First-principles data

With PET-OMAD-S (machine-learned potential), we obtain for NiSi2 [No. 225] (-1.6% biaxial strain in the (110) plane) an E(ε) − E(0) of 4.847 meV per atom and a half-trace of the in-plane stress tensor (compression negative) of -3.679 GPa. With PBE, we obtain for CaNbAsO6 [P312] (on the lattice of PbNbAsO6) a theoretical bandgap of 2.19 eV. Calculations on KO3Cl [No. 160] with GW (G0W0@PBE) yield a theoretical bandgap of 8.51 eV. When KO3Cl (P21/m) is measured, the band gap is 8.0 eV (reflection and photoemission yield spectra). With r2SCAN, we obtain for K2TaSbO6 [No. 123] an a-axis lattice constant of 3.985 Å, a unit-cell parameter c of 7.935 Å, a volumetric mass density of 6.285 g/cm³, an average nearest-neighbor distance ⟨d_NN⟩ of 2.150 Å, a shortest O–X distance (X in the first shell) of 1.978 Å and a largest O–ligand distance in the first coordination shell of 1.992 Å. With HSEsol, we obtain for BaSrTi2O6 [P4/mmm] (P4/mmm order with 67% unlike pairs) a theoretical bandgap of 3.14 eV. When Ba0.5Sr0.5TiO3 (alloy, Pm-3m) is measured, the optical gap is 3.2 eV (film, spin-coated at 8000 rpm on Si, annealed at 850 C, Tauc plot from reflectance). Calculations on AgAu2 [No. 65] with TPSS yield an electronic DOS in a window of about ±0.4 eV centered on the Fermi energy of 0.267 states/eV per atom. With GFN1-xTB (tight binding), we obtain for wurtzite InP (+1.2% uniaxial strain along [0001]) an E(ε) − E(0) of 1.157 meV per atom and a uniaxial stress (tension positive) of 1.209 GPa. Calculations on Ta2WAl9 [No. 69] with PBEsol yield a formation energy of -0.23 eV atom⁻¹. Calculations on Mg3Zn4O7 [R3m] with SevenNet-l3i5 (machine-learned potential) (remark: without LO-TO splitting) yield an ω_max(Γ) of 597 cm⁻¹. Calculations on In3Au5O4 [No. 12] with PBE (remark: doubtful) yield an a-axis lattice constant of 13.08 Å. With SCAN, we obtain for InAlN2 [No. 8] (on the lattice of GaAlN2) a theoretical direct band gap of 2.297 eV. In experiments on Al0.5In0.5N (alloy, wurtzite, P63mc), the optical gap is 2.56 eV (film, sputtered on sapphire, degenerate n-type 10^20-10^21 cm-3, Burstein-Moss shifted). Calculations on MgZnO2 [R3m] (+2.4% biaxial strain in the (0001) plane, other dimensions held) with r²SCAN+D3(BJ)-ATM yield a theoretical direct band gap of 2.126 eV. In experiments on MgZnO2 (alloy, P63mc), the band gap is 4.5 eV (film). With r2SCAN, we obtain for RhPt2Ni [No. 156] a formation energy of 0.01 eV atom⁻¹. With LDA, we obtain for TaCr5N6 [No. 12] a volumetric mass density of 8.842 g/cm³, an average nearest-neighbor distance ⟨d_NN⟩ of 1.991 Å, an a-axis lattice constant of 14.03 Å, a cell length b of 2.708 Å, a unit-cell parameter c of 5.190 Å and a conventional unit-cell parameter β of 90.14 deg. Calculations on PdSi [No. 59] with WC+SOC yield an electronic DOS in a window of about ±0.2 eV centered on the Fermi energy of 0.247 states/eV per atom and a mean carrier speed at the Fermi energy of 7.189 10⁵ m/s. Calculations on post-perovskite CaIrO3 (+1.6% biaxial strain in the (001) plane, other dimensions held) with PBEsol yield a theoretical bandgap of 0.00 eV. In the lab, unstrained CaIrO3 (post-perovskite, Cmcm) shows a band gap of 0.34 eV (resistivity). With GW (G0W0@LDA), we obtain for tetragonal ZrO2 (+2.4% biaxial strain in the (001) plane) a theoretical direct band gap of 5.297 eV. Experimentally, ZrO2 (tetragonal, P42/nmc) has a smallest direct gap of 5.87 eV (film, nanostructure, 5 nm layers in Al2O3 nanolaminate, Al2O3 absorption subtracted, optical transmission and reflection). With WC, we obtain for cubic perovskite PbSnO3 [Pm-3m] (remark: doubtful) an orientationally averaged effective hole mass (harmonic average) of 1.415 m_0. With PBEsol, we obtain for 2H-GaP (remark: doubtful: it includes the strain energy of another functional's geometry) an energy relative to zinc blende of 8.12 meV per atom. Calculations on MoWSe6 [No. 99] with PBE (remark: doubtful) yield an electronic DOS in a window of about ±0.2 eV centered on the Fermi energy of 0.324 states/eV per atom. With PBE+D3(BJ), we obtain for W3S5Se [No. 8] (+3% biaxial strain in the (001) plane, other dimensions held) an average nearest-neighbor distance ⟨d_NN⟩ of 2.442 Å, a shortest S–X distance (X in the first shell) of 2.426 Å and a largest S–ligand distance in the first coordination shell of 2.434 Å. Calculations on GeSi7 [No. 146] (+2.4% biaxial strain in the (0001) plane) with r2SCAN yield an average volume per atom of 19.3 Å³ per atom. With MACE-MPA-0 (machine-learned potential), we obtain for Te2MoO9 [P-3m1] a shear modulus (VRH average) of 102.7 GPa, an E_Hill of 253.6 GPa, a single-crystal elastic constant C11 of 290.2 GPa, a single-crystal elastic constant C12 of 72.79 GPa, a single-crystal elastic constant C13 of 117.3 GPa and a single-crystal elastic constant C33 of 238.7 GPa. With PBE, we obtain for LaYCo10 [No. 47] a highest spin moment of any atom of 1.550 μ_B.